LDA predicts that rhombohedral Na₂TeCl₃Br₃ (space group #160) has a calculated Eg of 2.0 eV.
PBEsol gives rhombohedral CoNi₃ (space group #166) ([0001] axis strained uniaxially by -1%) an a of 2.449 Å, a cell parameter along the c axis of 23.81 Å, a calculated density of 9.464 g/cm3, a ⟨dNN⟩ of 2.431 Å, a minimum distance from Co to its nearest neighbors of 2.426 Å and a maximum first-shell bond length around cobalt of 2.449 Å.
PBEsol predicts that tetragonal Mo₂N ((001)-plane biaxial strain: +3%, cell clamped out of plane) has an average DOS within approximately ±0.2 eV of the Fermi level of 0.726 states/eV per atom, a strain energy of 46.63 meV/atom and an average in-plane stress (tensile positive) of 19.66 GPa.
In experiments on Ni (Fm-3m), the C12 is 147.3 GPa (cubic, single crystal, 298 K), the C44 is 125 GPa (fcc), the ordered moment is 0.6 μB (fcc, for Ni, 0 K, neutron diffraction), the Poisson's ratio is 0.31 (fcc, 298 K), the longitudinal speed of sound is 6.04 km/s (polycrystal, 295 K) and the transverse speed of sound is 2990 m/s (polycrystal, unmagnetized). LDA predicts that cubic Ni (space group #225) has an elastic modulus C12 of 205.2 GPa, an elastic modulus C44 of 154.5 GPa, a maximum site-projected spin moment of 0.597 μB, a Poisson's ratio νH in the Hill approximation of 0.306, a longitudinal wave speed cL in a polycrystal of 6.424 km/s and a polycrystalline shear wave velocity of 3.395 km/s.
In the lab, unstrained WO3 (P21/c) shows a volume of 13.22 Å³/atom (diffraction). PBE+rVV10L predicts that WO3 (space group Pm-3m) (-0.8% biaxial strain in the (110) plane) has a V/N of 14 Å³ per atom.
PBE gives MnFePtNi (space group Pmm2) (-0.5% biaxial strain in the (001) plane) an average DOS within approximately ±0.4 eV of the Fermi level of 0.960 states/eV per atom, a maximum site-projected spin moment of 3.503 μB, a strain energy of 0.631 meV/atom and an average in-plane stress (tensile positive) of -1.502 GPa.
MACE-MPA-0+D3(BJ) (machine-learned potential) predicts that orthorhombic InGa₅As₆ (space group #25) has a V/N of 24 Å³ per atom.
PBEsol gives Sn5Si7 (space group Cm) a mean Sn-site bond distance (CN = 4) of 2.642 Å.
LDA gives trigonal InGa₂B₃N₆ (space group #156) (at p = 4.5 GPa) an effective mass of electrons of 0.53 m_e.
PBEsol predicts that orthorhombic Re₂FeCu (space group #25) ([001] axis strained uniaxially by -3.6%) has a net magnetization of 0.3 Bohr magnetons per atom.
GW (G0W0 from PBE) predicts that La2GaAlO6 (space group P4/mmm) has a calculated Eg of 4.7 eV.
PBE predicts that monoclinic In₂B₂PSbAs₂ (space group #5) has a calculated density of 5.514 g/cm3, a ⟨dNN⟩ of 2.221 Å, an a of 11.65 Å, a b of 5.662 Å, a cell parameter along the c axis of 5.678 Å and a conventional unit-cell parameter β of 117.0 °.
PBE gives rhombohedral BaSc₂HfO₆ (space group #155) (remark: doubtful) a hole conductivity effective mass (directional harmonic mean) of 0.966 m_e.
LDA gives hexagonal TiSiC₂ (space group #186) ((0001) biaxial strain, ε = +3%) a V/N of 12 Å³ per atom.
HSE06@PBE predicts that BaPbSn2O6 (space group P4/mmm) (+0.8% biaxial strain in the (001) plane) has a calculated Eg of 2.2 eV.
rSCAN predicts that hexagonal TaNbC₂ (space group #174) (remark: doubtful: it includes the strain energy of another functional's geometry) has a formation energy from the elements of -0.2 eV per atom.
HSE06@PBE gives tetragonal SrAgSH (space group #129) a calculated min. direct gap of 2.358 eV.
In the lab, Fe0.5Ni0.5 (alloy, Fm-3m) shows an ordered moment of 2.54 μB (single crystal, for Fe, 300 K, disordered, neutron scattering). PBE gives L10 FeNi (space group P4/mmm) an average DOS within approximately ±0.2 eV of the Fermi level of 0.636 states/eV per atom, a Fermi velocity averaged over the Fermi surface of 4.658 10⁵ m/s, a spin polarization P close to the Fermi level of -45.50 %, a maximum site-projected spin moment of 2.631 μB, an isotropically averaged Drude plasma energy of 6.333 eV and an ωp (basal plane) of 6.417 eV.
PBE gives Hf2ZrSnO8 (space group Amm2) a formation energy from the elements of -3.0 eV per atom.
WC gives Zr2Ni (space group I4/mcm) an average DOS within approximately ±0.2 eV of the Fermi level of 1.013 states/eV per atom.
MEAM (force field) gives monoclinic MnFe₅Co (space group #8) ((100) biaxial strain, ε = +1.5%) a V/N of 12 Å³ per atom.
PBE predicts that trigonal Zr₃CN₂ (space group #164) has an average DOS within approximately ±0.2 eV of the Fermi level of 0.298 states/eV per atom.
GLLB-SC gives a 2D sheet of SnSSe (uniaxial strain εxx = -2.4%, x ∥ shortest lattice vector) a hole conductivity effective mass (directional harmonic mean) of 0.369 m_e.
GFN1-xTB (tight binding) predicts that monoclinic Ni₄GeSi₃ (space group #6) (remark: doubtful: it relaxed to a cell whose proportions differ from the given one's by over 8%) has a Hill-averaged shear modulus GH of 23.99 GPa and a Hill-averaged Young's modulus of 66.10 GPa.